{"compound": "Au7Zn2Ga2", "space_group": "Imm2, #44", "method": "DFT (r2SCAN)", "nearest neighbours (Au–Ga) [Å]": 2.65, "nearest neighbours (Au–Zn) [Å]": 2.65}
{"compound": "Cu2InCl6", "space_group": "C2/c, #15", "method": "r2SCAN+U+rVV10", "volume [Å³/atom]": 23.2}
{"compound": "AgPt2S3", "space_group": "P-3m1, #164", "method": "DFT (r2SCAN)", "energy of formation [eV/atom]": -0.42}
{"compound": "LaY6In", "space_group": "P4/mmm, #123", "method": "DFT (r2SCAN)", "quadrupole coupling size (In) [MHz]": 65.9, "highest NQR line (In) [MHz]": 11.0}
{"compound": "BaGdAgTe2Se", "space_group": "Cmcm", "method": "r2SCAN+rVV10 shifted to the HSE06 gap", "computed onset above band gap [eV]": 0.36, "onset of direct absorption at 10 per μm [eV]": 2.68, "direct absorption at 589 nm [per μm]": 2.7, "efficiency of an ideal solar cell 0.5 μm thick by direct absorption [%]": 19.1}
{"compound": "MgIn4", "space_group": "I4/m, #87", "method": "DFT (r2SCAN)", "resistivity times mean free path along worst axis [×10⁻¹⁶ Ω m²]": 9.82}
{"compound": "Ta32N3", "space_group": "P2/m, #10", "method": "DFT (r2SCAN)", "volume [Å³/atom]": 17.0}
{"compound": "TlInNpCl6", "space_group": "P42nm, #102", "method": "r2SCAN+U", "electrons per atom (filled shells, Tl 6s)": 2.0, "band centre from the valence band top (filled shells, Tl 6s) [eV]": -3.71, "electrons per atom (filled shells, Tl 6p)": 0.6, "electrons per atom (filled shells, In 5s)": 1.9, "band centre from the valence band top (filled shells, In 5s) [eV]": -1.94, "electrons per atom (filled shells, In 5p)": 0.7}
{"compound": "CmI3", "space_group": "R-3, #148", "method": "r2SCAN+rVV10", "electron density of states mass [m_e]": 26, "effective density of conduction states at 300 K [per cm³]": 3.3e+21, "distance to the next conduction band of its spin [eV]": 0.01, "hole mass [m_e]": 1.2, "hole density of states mass [m_e]": 1.7, "effective density of valence states at 300 K [per cm³]": 5.7e+19}
{"compound": "La2Ga2Se", "space_group": "R-3m, #166", "method": "r2SCAN+rVV10", "electrons per atom (filled shells, Ga 4p)": 2.2, "band centre from the Fermi level (filled shells, Ga 4p) [eV]": -2.33, "electrons per atom (filled shells, Se 4p)": 4.5, "band centre from the Fermi level (filled shells, Se 4p) [eV]": -3.96}
{"compound": "YZnSi", "space_group": "P-6m2", "method": "DFT (r2SCAN)", "energy of formation [eV/atom]": -0.72}
{"compound": "MoCr3B4", "space_group": "Imm2, #44", "method": "DFT (r2SCAN)", "energy of formation [eV/atom]": -0.43}
{"compound": "Ag2MgInSe4", "space_group": "I-4, #82", "method": "r2SCAN+rVV10", "unscreened plasma energy of free electrons [eV]": 2.06, "lowest plasmon [eV]": 14.05, "sunlight absorbed by an opaque piece [%]": 77, "daylight through a 10 nm film [%]": 86, "width of hyperbolic range [eV]": 0.00, "mean interband ε2 from 800 to 2500 nm": 4.7}
{"compound": "La12Fe6Bi", "space_group": "Im-3, #204", "method": "DFT (r2SCAN)", "states at the Fermi level per eV per atom of its element (La 5d)": 0.74, "states at the Fermi level per eV per atom of its element (La 4f)": 0.076, "states at the Fermi level per eV per atom of its element (Fe 3d)": 0.57, "states at the Fermi level per eV per atom of its element (Bi 6s)": 0.027, "states at the Fermi level per eV per atom of its element (Bi 6p)": 0.23}
{"compound": "Zr5Ga", "space_group": "P-62m, #189", "method": "DFT (r2SCAN)", "colour CIELAB (L*)": 82, "colour CIELAB (a*)": 0.00, "colour CIELAB (b*)": 4, "colour CIELAB (C*)": 4}
{"compound": "LiBC4O8", "space_group": "Pnma", "method": "DFT (r2SCAN)", "volume [Å³/atom]": 11.3, "experimental value": "volume 11.37 Å³/atom (295 K, diffraction)"}